Task: estimate the rVV10 result for VZrS3Te [P3m1].
Answer: mean atomic volume 22.6 A^3/atom

Q: What does DFT-HSE06 give for K4H2ClBr [P2/m] (+3% biaxial strain in the (001) plane)?
A: The mean atomic volume is 30.1 A^3/atom.

Task: estimate the DFT-PBEsol result for ScInRb2S4 [P2/m].
Answer: mean atomic volume 24.2 A^3/atom

Task: estimate the DFT-PBEsol result for NiHfTi2 [P4/mmm].
Answer: mean atomic volume 15.9 A^3/atom

Q: What does DFT-r2SCAN give for InNi2Ti3 [P4/mmm]?
A: The mean atomic volume is 15.2 A^3/atom.

Task: estimate the DFT (LDA) result for Pb3SnSe2Te2 [Fmm2].
Answer: mean atomic volume 29.7 A^3/atom

In experiments on In2Ge2O7 (C2/m), the volume is 12.54 Å³/atom (diffraction).
Q: What does DFT-r2SCAN give for monoclinic In2Ge2O7?
A: The mean atomic volume is 13.0 A^3/atom.

Task: estimate the DFT-r2SCAN result for Y2Co2In [Immm].
Answer: mean atomic volume 20.6 A^3/atom

Q: What does DFT-r2SCAN give for CaYZn4 [F-43m]?
A: The mean atomic volume is 19.1 A^3/atom.

Q: What does MACE-MPA-0 (machine-learned potential) give for YAuSe2 [R-3m]?
A: The mean atomic volume is 31.4 A^3/atom.

Q: What does DFT-r2SCAN give for NiHf6Ge2 [P-62m] (-0.5% uniaxial strain along [0001])?
A: The mean atomic volume is 18.9 A^3/atom.

Q: What does DFT-HSE06 give for Zr6WPt [I4/mmm]?
A: The mean atomic volume is 20.7 A^3/atom.

In experiments on InN (P63mc), the volume is 15.39 Å³/atom (diffraction).
Q: What does DFT-HSE06 give for rock-salt InN [Fm-3m]?
A: The mean atomic volume is 12.5 A^3/atom.

In the lab, unstrained TiGe2 (Fddd) shows a volume of 15.97 Å³/atom (diffraction).
Q: What does r2SCAN+SOC give for TiSi2-type TiGe2 (-0.5% biaxial strain in the (001) plane)?
A: The mean atomic volume is 15.7 A^3/atom.

Experiment gives unstrained BP (F-43m) a volume of 11.77 Å³/atom (diffraction).
Task: estimate the r2SCAN+D3(BJ)-ATM result for cubic BP (-2% uniaxial strain along [110]).
Answer: mean atomic volume 11.4 A^3/atom

Task: estimate the PET-MAD-S 1.6 (machine-learned potential) result for ZrHf2Se4S2 [Cm].
Answer: mean atomic volume 24.8 A^3/atom

Q: What does DFT (LDA) give for BaSiTe3 [P-1]?
A: The mean atomic volume is 33.1 A^3/atom.

Q: What does PET-OMat-S (machine-learned potential) give for Mo2Si3C5 [R3m] (+1% biaxial strain in the (0001) plane)?
A: The mean atomic volume is 11.5 A^3/atom.

Task: estimate the DFT-PBEsol result for ordered CdS0.75Se0.25 [Pmm2].
Answer: mean atomic volume 25.5 A^3/atom

Q: What does DFT-PBEsol give for InCuSi2O6 [R32]?
A: The mean atomic volume is 8.8 A^3/atom.

Q: What does DFT-r2SCAN give for InLi2Cl3 [P-4m2] (at 4 GPa)?
A: The mean atomic volume is 20.4 A^3/atom.

Q: What does SevenNet-0 (machine-learned potential) give for BiLi4Cs2Sb [Pmm2]?
A: The mean atomic volume is 32.1 A^3/atom.

Q: What does r2SCANh give for GdSiO [C2/m] (-1% uniaxial strain along [11-20])?
A: The mean atomic volume is 17.7 A^3/atom.

Task: estimate the SCAN0 result for Al3InAsPSb2 [Cm].
Answer: mean atomic volume 26.0 A^3/atom

Task: estimate the DFT-r2SCAN result for VRu3 [P63/mmc].
Answer: mean atomic volume 13.4 A^3/atom

Task: estimate the DFT (LDA) result for HgAg2SiTe4 [I-42m].
Answer: mean atomic volume 30.2 A^3/atom

Q: What does r2SCAN50 give for SnHgAg2S3Te [Cm]?
A: The mean atomic volume is 26.4 A^3/atom.

Q: What does DFT-r2SCAN give for Al2CuAgSe4 [I-42m]?
A: The mean atomic volume is 23.0 A^3/atom.

Task: estimate the PBEsol+U result for TaSrNO2 [I4cm].
Answer: mean atomic volume 13.0 A^3/atom

Q: What does BLYP give for PbPtAsO6 [P312]?
A: The mean atomic volume is 14.2 A^3/atom.

Q: What does MACE-MPA-0 (machine-learned potential) give for AlCa3O [Pm-3m]?
A: The mean atomic volume is 23.0 A^3/atom.

Task: estimate the DFT-PBEsol result for TaV3CN3 [P4mm].
Answer: mean atomic volume 9.2 A^3/atom